Computed values

formula  symmetry  method  theoretical energy band gap [eV]  measured
Pb2SSe  Pmm2  DFT (LDA)  0.4  PbS0.5Se0.5 (alloy, Fm-3m): band gap = 0.33 eV (300 K)
dicalcium nitride  R-3m  r²SCAN+rVV10  0.0  -
Ge2Si3  C2/m  GFN1-xTB (tight binding)  0.3  -
monoclinic ZrO2  P21/c  HSE06@PBE  5.7  band gap = 5.5 eV